## intermetallic Ti2Nb7Ga (P4/mmm)
DFT (PBE) results
total magnetic moment per atom: 0.0 Bohr magnetons per atom

## HgTlSi5As3 (P3m1)
r2SCAN+rVV10, under hydrostatic pressure results
bulk modulus from hydrostatic compression: 17 GPa

## intermetallic LiCaBi (P4/nmm)
r2SCAN with spin-orbit coupling results
signed inversion gap at the r2SCAN level (positive if normal, negative if inverted): 0.75 eV

## NiCrVO5 (nickel chromium vanadium oxide) (C2/c)
r2SCAN+U results
crystallographic density D_x: 4.28 g/cc
signed distance to the hull of all other phases (positive above): 43 meV atom⁻¹

## TlBaCl3 (Pnma)
DFT (PBE) results
crystallographic density D_x: 4.28 g/cc
signed distance to the hull of all other phases (positive above): 27 meV atom⁻¹
cohesive energy (E_coh): 3.61 eV/atom

## MoO2(OH)2·H2O (C2)
r2SCAN+D4, an upper bound results
polar well depth: 211.0 meV atom⁻¹

## Mn3O(CN2)2 (R-3m)
r2SCAN meta-GGA results
crystallographic density D_x: 3.91 g/cc
signed distance to the hull of all other phases (positive above): 26 meV atom⁻¹
cohesive energy (E_coh): 5.31 eV/atom

## CsUTiTe5 (cesium uranium titanium telluride) (Pmma)
r2SCAN+rVV10 results
crystallographic density D_x: 6.52 g/cc
signed distance to the hull of all other phases (positive above): -26 meV atom⁻¹
cohesive energy (E_coh): 4.05 eV/atom
DOS(E_F): 0.29 per eV per atom

## TlTeF5 (P1)
an optimally tuned hybrid (PBE-based, with a spin-orbit correction) results
theoretical lowest direct band gap minus fundamental band gap from the optimally tuned hybrid: 0.40 eV

## ilmenite-type ZnSnO3
r2SCANh results
theoretical smallest direct band-gap energy E_g,dir: 3.28 eV
crystallographic density D_x: 6.82 g/cc
signed distance to the hull of all other phases (positive above): 56 meV atom⁻¹
experimental value: band gap 3.7 eV (powder, optical absorption)

## VB3O6 (P-1)
r2SCAN+U results
theoretical smallest direct band-gap energy E_g,dir: 1.82 eV

## InAlSiSe4 (I-4)
r2SCAN meta-GGA results
theoretical E_gap: 2.1 eV

## NaAgI2 (sodium silver iodide) (I41/amd)
DD-RSH-CAM with spin-orbit coupling results
theoretical energy by which the lowest direct gap exceeds the band gap with the DD-RSH-CAM functional: 0.45 eV

## NiV2Br6 (nickel vanadium bromide) (R-3)
r2SCAN+rVV10 results
remark: the magnetic order is undecided
total magnetic moment per atom: 0.0 Bohr magnetons per atom

## FeNbCl8 (Cmcm)
r2SCAN+U+rVV10 results
total magnetic moment per atom: 0.0 Bohr magnetons per atom

## TmNi2B2 (thulium nickel boride) (C2/c), non-spin-polarized
DFT (PBE) results
shear elastic modulus: 68 GPa
Young's modulus: 180 GPa